DFT results

Calculations on SrNiF₄ in Cmc2₁ with HSE06 yield a calculated least direct gap of 6.42 eV and a calculated band gap with spin-orbit coupling of 6.36 eV.
With HSE06, we obtain for KAg2AsO4 in I-42m a calculated least direct gap of 2.78 eV.
With HSE06, we obtain for Ca₆Si₂O in P2₁/c a calculated least direct gap of 1.15 eV.
Calculations on BaGe2O5 in Cmce with HSEsol yield a calculated least direct gap of 4.09 eV, a calculated band gap with spin-orbit coupling of 4.09 eV, a density of 6.32 g/cm³ and an energy above competing phases of 25 meV/atom.
With HSE06, we obtain for Ti3Sn7O20 in Cmmm a calculated least direct gap of 3.75 eV, a calculated band gap with spin-orbit coupling of 3.75 eV, a density of 6.23 g/cm³ and an energy above competing phases of 35 meV/atom.
With HSE06, we obtain for zircon-type scandium phosphate a calculated least direct gap of 6.99 eV.
Calculations on Be₂(BO₃)(OH)·H₂O in P1 with HSE06 yield a calculated least direct gap of 7.70 eV.
Calculations on potassium tetraiodozincate in P2₁/m with HSE06 yield a calculated least direct gap of 4.20 eV.
With HSE06, we obtain for Cs₃BiSe₃ in P2₁3 a calculated least direct gap of 2.84 eV and a calculated band gap with spin-orbit coupling of 2.56 eV.
With HSE06, we obtain for PbTi2O6 in C2/m a calculated least direct gap of 2.58 eV.
With HSE06, we obtain for CuCrZrS₄ in Imma a calculated least direct gap of 0.88 eV.
Measurements on AgGaTe2 (I-42d) find a band gap of 1.32 eV (chalcopyrite, 298 K, direct) and a band gap of 1.32 eV (chalcopyrite, 300 K). Calculations on AgGaTe2 in I-42d with HSE06 yield a calculated least direct gap of 1.25 eV and a calculated band gap with spin-orbit coupling of 1.02 eV.
Calculations on indium(III) chloride in P6₃/mmc with HSE06 yield a calculated least direct gap of 4.34 eV and a calculated band gap with spin-orbit coupling of 4.27 eV.
Calculations on Th₃AsN₃ in R3̄ with HSE06 yield a calculated least direct gap of 1.07 eV and a calculated band gap with spin-orbit coupling of 0.98 eV.
Calculations on GdMn3V4O12 in Im-3 with HSE06 yield a calculated least direct gap of 1.54 eV.
Experiment gives GdBiO3 (fluorite-type cubic, Fm-3m) a band gap of 2.25 eV (powder, UV-Vis diffuse reflectance). Calculations on GdBiO₃ in R3̄ with HSE06 yield a calculated least direct gap of 4.12 eV, a density of 8.55 g/cm³ and an energy above competing phases of 89 meV/atom.
With HSE06, we obtain for Sr₆Cu₃N₅ in P4₂mc a calculated least direct gap of 1.62 eV.
With HSE06, we obtain for SrZnOS in P63mc a calculated least direct gap of 3.82 eV and a calculated band gap with spin-orbit coupling of 3.79 eV.
With HSE06, we obtain for BaSnO₂ in P2₁/c a calculated least direct gap of 2.16 eV.
Calculations on AgHg₂GaTe₄ in I4̄2m with HSE06 yield a calculated least direct gap of 0.60 eV and a calculated band gap with spin-orbit coupling of 0.32 eV.
Calculations on MgMnO3 in R-3 with r²SCAN+U+rVV10 yield a calculated least direct gap of 2.72 eV.
Calculations on BaGe2P2 in P42mc with HSE06 yield a calculated least direct gap of 1.29 eV.
Calculations on Sn₄Te₃S in P2/c with HSE06 yield a calculated least direct gap of 0.19 eV and a calculated band gap with spin-orbit coupling of 0.10 eV.
With HSE06, we obtain for Ca₃PdAs₂ in Pnma a calculated least direct gap of 0.70 eV and a calculated band gap with spin-orbit coupling of 0.70 eV.
With HSE06, we obtain for Zn₃BeO₄ in Pmn2₁ a calculated least direct gap of 3.47 eV, a density of 5.37 g/cm³ and an energy above competing phases of 30 meV/atom.
With HSE06, we obtain for Sn₂SiO₆ in C2/c a calculated least direct gap of 3.89 eV and a calculated band gap with spin-orbit coupling of 3.89 eV.
Calculations on MgHgTe₂ in R3m with HSEsol yield a calculated least direct gap of 0.98 eV, a density of 5.95 g/cm³ and an energy above competing phases of 9 meV/atom.
Calculations on In2SiS3 in P-1 with HSE06 yield a calculated least direct gap of 2.08 eV.
Calculations on LiGe₃P₃ in Pbam with r2SCAN yield a calculated least direct gap of 1.34 eV.
With HSE06, we obtain for BaGa2O4 in P63 a calculated least direct gap of 4.84 eV and a calculated band gap with spin-orbit coupling of 4.83 eV.
In experiments on Sr2SnO4 (Cmce), the optical gap is 4.6 eV (roughly, at an unstated temperature, by optical absorption). With HSE06, we obtain for strontium orthostannate in Cmce a calculated least direct gap of 4.72 eV and a calculated band gap with spin-orbit coupling of 4.61 eV.
Calculations on Zn₂Sn₂SbP₃ in C2 with HSE06 yield a calculated least direct gap of 1.05 eV and a calculated band gap with spin-orbit coupling of 0.99 eV.